Al3Mn2Pd in P4/mmm, no. 123, ferromagnetic
functional: PBEsol
lattice constant a: 2.794 Å
lattice constant c: 10.10 Å
density: 6.265 g/cm³
mean distance to the nearest neighbour: 2.580 Å

KReBr6 in R-3, -3% biaxial strain in the (0001) plane
functional: PBEsol+SOC
computed band gap: 0.00 eV

BiCaCu in P6_3mc, no. 186
functional: HSE06
remark: doubtful
computed band gap: 0.22 eV

RuZn2Zr3 in I4/mmm, no. 139, ordered, space group I4/mmm, 67% unlike pairs
functional: SG4
density of states within about 0.4 eV of the Fermi level: 0.636 states/eV per atom

AlFeGe in P4_2/mmc, no. 131
functional: vdW-DF3-opt1
bulk modulus: 144 GPa

Br6SnZn in R-3, no. 148
functional: BLYP
bulk modulus: 17 GPa

MoS6TiW in P3m1, no. 156
functional: HSE06+D3(BJ)
formation energy: -1.16 eV/atom

AgF6RbSi in P312, no. 149
functional: LDA
elastic constant C33: 25.12 GPa
elastic constant C44: 17.44 GPa
Poisson's ratio (Hill average): 0.414
longitudinal speed of sound in a polycrystal: 3.307 km/s
transverse speed of sound in a polycrystal: 1.264 km/s
elastic Debye temperature: 171.2 K

In4Al2N3As3 in P3m1
functional: r2SCAN
lattice constant a: 3.790 Å
lattice constant c: 18.96 Å
density: 5.491 g/cm³
mean distance to the nearest neighbour: 2.218 Å

Au4Ga3Sb3 in P3m1, no. 156
functional: WC
remark: doubtful: it includes the strain energy of another functional's geometry
formation energy: -0.14 eV/atom

Co4Ga3V in Cmcm, no. 63, pressurized to 2.5 GPa
functional: PBEsol
volume: 11.3 Å³/atom

MnPRh in P-62m, no. 189
functional: r2SCAN
formation energy: -0.75 eV/atom

HLuOSe in P2_1/m, no. 11
functional: WC
remark: doubtful
hole mass (harmonic mean over directions): 0.737 m_e

Mo4Nb3Ta in P4/mmm, no. 123
functional: PBEsol
bulk modulus: 236 GPa

CdPt2Sc in Fm-3m, no. 225
functional: revTPSS
formation energy: -0.79 eV/atom

IrNiRu4 in P3m1, no. 156
functional: HSE06
volume: 13.0 Å³/atom

PrRbSe2 in R-3m, no. 166, pressurized to 2 GPa
functional: r2SCAN
remark: doubtful: the run may have ended in a false, metastable or unconverged electronic or spin state
density of states within about 0.2 eV of the Fermi level: 2.153 states/eV per atom
mean Fermi velocity: 0.437 10⁵ m/s
largest spin moment on one atom: 1.920 μB

Pb2S3Sn in Pmmn, no. 59, (001) biaxial strain, ε = -0.5%
functional: HSE06
volume: 26.5 Å³/atom

C6H6N2O2Se in P-1
functional: r²SCAN+D3(BJ)
computed band gap: 2.68 eV

Hf4TeSe3 in C2, -1.6% biaxial strain in the (010) plane
functional: r2SCAN
energy relative to the unstrained cell: 8.049 meV/atom
mean in-plane stress, positive in tension: -4.032 GPa

Mg3Mn3Se2Te4 in P3m1, no. 156
functional: PBEsol+U+SOC
magnetic moment: 1.25 μB/atom

Pb4SSe2Te in Cccm
functional: mBJ
computed band gap: 0.79 eV

CuAg2NbS3Te in Cm, Cm order with 67% unlike pairs
functional: WC
computed band gap: 1.40 eV

LTO CuLa2O4, (001) biaxial strain, ε = +3%
functional: r2SCAN
volume: 13.9 Å³/atom
observed: unstrained CuLa2O4 (Cmce): volume 13.58 Å³/atom (diffraction)

ZnBi2S4 in P-3m1
functional: r²SCAN+D3(BJ)
remark: doubtful: the gap is so narrow that the bands may be inverted
electron effective mass: 0.64 m_e

CoSi2V5 in P-4m2, no. 115
functional: PBEsol
density of states within about 0.2 eV of the Fermi level: 0.763 states/eV per atom

La2O7Sn2 in Fd-3m, no. 227, ε_[110] = -3%, uniaxial
functional: GW (G₀W₀@r²SCAN)
computed band gap: 4.72 eV
observed: unstrained La2O7Sn2 (cubic, Fd-3m): optical gap 3.93 eV (hydrothermal powder, 13 nm crystallites, from absorption edge, UV-vis diffuse reflectance)

C3H5AuClN in P2_1/m, no. 11, pressurized to 2 GPa
functional: HSE06+BSE
binding energy of the lowest direct exciton: 1.445 eV
energy of the lowest bright exciton: 3.141 eV
refractive index at 589 nm with excitons: 2.009

La2MnAlO6 in R-3
functional: r²SCAN+rVV10
density of states within about 0.2 eV of the Fermi level: 0.301 states/eV per atom
spin polarisation near the Fermi level: 100 %
largest spin moment on one atom: 3.496 μB

Nb2SnSSe5 in P3m1
functional: LDA
remark: doubtful: it includes the strain energy of another functional's geometry
formation energy: -0.68 eV/atom

O3Se in P-42_1c, no. 114, pressurized to 4 GPa
functional: rev-vdW-DF2
remark: doubtful
hole mass (harmonic mean over directions): 4.976 m_e

In3MnSr in Pm-3m, no. 221
functional: SevenNet-l3i5 (machine-learned potential)
elastic Debye temperature: 122.2 K